AlGaCuNi in F-43m by optB88-vdW → average DOS within approximately ±0.2 eV of the Fermi level 0.233 states/eV per atom, avg. Fermi velocity vF 10.64 10⁵ m/s
Co3Fe2Mn in P4/mmm by PBEsol+SOC → average DOS within approximately ±0.2 eV of the Fermi level 0.552 states/eV per atom, maximum spin magnetic moment on a single atom 3.016 μ_B, maximum absolute site-resolved orbital moment m_orb 0.071 μ_B
Co2B in C2/m by AM05 → average DOS within approximately ±0.2 eV of the Fermi level 1.159 states/eV per atom, degree of spin polarisation around EF -58.38 %, maximum spin magnetic moment on a single atom 1.071 μ_B [experiment: Co2B (I4/mcm): ordered moment 0.81 μB (single crystal, for Co, magnetometry)]
SnZnCa2 in P4/mmm by OFR2 → average DOS within approximately ±0.2 eV of the Fermi level 0.356 states/eV per atom, avg. Fermi velocity vF 7.290 10⁵ m/s
LiTa2 in P21/m, at 20 GPa by LDA → average DOS within approximately ±0.2 eV of the Fermi level 0.759 states/eV per atom
Au2In2B in Immm by r²SCAN+SOC → average DOS within approximately ±0.2 eV of the Fermi level 0.285 states/eV per atom
MoRe2TaP4 in P3m1 by r2SCAN → average DOS within approximately ±0.2 eV of the Fermi level 0.509 states/eV per atom
Sn2NiBa in R-3m, on the lattice of BaPdSn2 by GAM → average DOS within approximately ±0.2 eV of the Fermi level 0.424 states/eV per atom, avg. Fermi velocity vF 4.841 10⁵ m/s